At the r²SCAN level, SrMgZn2Ga2 (#164) shows an electronic density of states near the Fermi level (within about 0.2 eV) of 0.342 states/eV per atom.

According to GGA-PBEsol, InGa3AlSb5 (Cm) (-1.5% uniaxial strain along [1-100]) has an average volume per atom of 29.7 A^3/atom.

According to HSE, CuAgB2Se4 (I-4) has a computed VBM–CBM gap of 2.66 eV.

According to SevenNet-0 (machine-learned potential), RhAlCu2 (Pmm2) (-3% biaxial strain in the (001) plane) has a total energy per atom referenced to zero strain of 10.69 meV per atom and a direction-averaged in-plane stress σ_ip (positive for tension) of -4.315 GPa.

At the r²SCAN level, ZrW2TaC4 (#12) shows a crystallographic density D_x of 12.82 g/cm3, a mean NN distance of 2.202 angstrom, an a of 10.44 angstrom, a lattice parameter b of 3.156 angstrom, a c lattice constant of 5.493 angstrom and a β (conventional cell) of 100.1 degrees.

According to rVV10, CH2ClI (#33) has an average volume per atom of 19.2 A^3/atom. In the lab, CH2ClI (Pna21) shows a volume of 20.71 Å³/atom (180 K, diffraction).

At the HSE06+D3(BJ) level, HfTaSnTe6 (#156) (under uniaxial strain of +3% in the [11-20] direction, other dimensions fixed) shows an electronic density of states near the Fermi level (within about 0.2 eV) of 0.246 states/eV per atom.

At the r²SCAN+D3(BJ) level, C3H7NO2Te (#19) shows a crystallographic density D_x of 2.453 g/cm3, a mean NN distance of 1.194 angstrom, an a of 5.359 angstrom, a lattice parameter b of 8.560 angstrom, a c lattice constant of 12.79 angstrom and an avg. 1NN shell distance (Te site) of 1.682 angstrom.

At the SevenNet-l3i5 (machine-learned potential) level, Cs2YScO4 (#164) (remark: without LO-TO splitting) shows a maximum zone-center phonon frequency (no LO-TO splitting) of 492 cm^-1.

At the OFR2 level, NaCrSe2 (#166) shows a formation enthalpy of -0.95 eV per atom.

At the PET-MAD-S 1.6 (machine-learned potential) level, NbV2Sb (#40) shows an average volume per atom of 16.1 A^3/atom.

According to GGA-PBEsol, InAu2Sb (#11) (ordered P21/m structure with 40% unlike-atom pairs) has a computed VBM–CBM gap of 0.00 eV.

At the MACE-MPA-0 (machine-learned potential) level, EuPtAl2 (#63) shows a bulk elastic modulus of 73 GPa.

At the HSE level, ordered PbSe0.5Te0.5 (#31) shows a computed VBM–CBM gap of 0.90 eV. Experiment gives PbSe0.5Te0.5 (alloy, Fm-3m) a band gap of 0.3 eV (300 K, optical gap).

At the GGA-PBEsol level, ScInS2 (#160) shows a computed VBM–CBM gap of 0.00 eV.

At the TASK level, GaBN2 (#187) (at 3 GPa) shows an electron effective mass m* of 0.59 m0.

At the M05-2X level, SiO2 (P6222) (+2.4% uniaxial strain along [0001]) shows a computed VBM–CBM gap of 10.65 eV. In experiments on unstrained SiO2 (amorphous, fused silica), the band gap is 9.0 eV (298 K).

At the HSE level, ZrMoWN3 (#44) shows an electronic density of states near the Fermi level (within about 0.2 eV) of 0.346 states/eV per atom.

According to r²SCAN, Ga2As2Se3Te3 (#10) has an average volume per atom of 26.0 A^3/atom.

At the HSE level, Ge6SnSi3C6 (Pm) (+2% biaxial strain in the (001) plane) shows a computed E_g^dir of 0.782 eV and a direction-averaged in-plane stress σ_ip (positive for tension) of 7.012 GPa.

At the r²SCAN level, Ba2PH (#129) shows a bulk elastic modulus of 37 GPa.

At the r²SCAN level, V2Pt3 (Immm) (at 6 GPa) shows an a of 2.691 angstrom, a lattice parameter b of 3.801 angstrom, a c lattice constant of 13.71 angstrom, a crystallographic density D_x of 16.27 g/cm3, a mean NN distance of 2.648 angstrom and a smallest first-neighbour distance of platinum of 2.641 angstrom.

At the HSE level, HgTaNi2 (#123) shows a min. optical phonon freq. at Γ (imag. as negative) of 72.11 cm^-1.

According to r²SCAN, ordered Cs0.75K0.25O2 (#5) has an electronic density of states near the Fermi level (within about 0.4 eV) of 1.300 states/eV per atom.

At the HSE level, Sr3Pb3N2Bi2 (#164) (at 2 GPa) (remark: doubtful: the gap is so narrow that the bands may be crossed or inverted) shows a computed E_g^dir of 0.144 eV.

At the PET-OMat-S (machine-learned potential) level, V4Fe5Ge (#123) shows a bulk elastic modulus of 186 GPa.

According to MACE-MPA-0 (machine-learned potential), FePdS2 (#187) has a formation enthalpy of -0.26 eV per atom.

At the r²SCAN level, Ta5Ni (Cmmm) shows an electronic density of states near the Fermi level (within about 0.2 eV) of 0.932 states/eV per atom and an energy per atom referenced to the P4/mmm structure of 21.30 meV per atom.

According to PET-OMat-S (machine-learned potential), LaGa2 (P6/mmm) (+1% uniaxial strain along [1-100]) has a total energy per atom referenced to zero strain of 0.868 meV per atom and an applied uniaxial stress (σ > 0 for tension) of 1.159 GPa.

At the RPA@r²SCAN level, WAu4 (#166) shows a formation enthalpy of 0.20 eV per atom.

According to DFT-LDA, Pb2CdBr6 (#162) (-1% [11-20] uniaxial strain) has a total energy per atom referenced to zero strain of 0.229 meV per atom and an applied uniaxial stress (σ > 0 for tension) of -0.246 GPa.

At the GGA-PBEsol level, Re3Pt12Cu (#123) shows an electronic density of states near the Fermi level (within about 0.4 eV) of 1.141 states/eV per atom.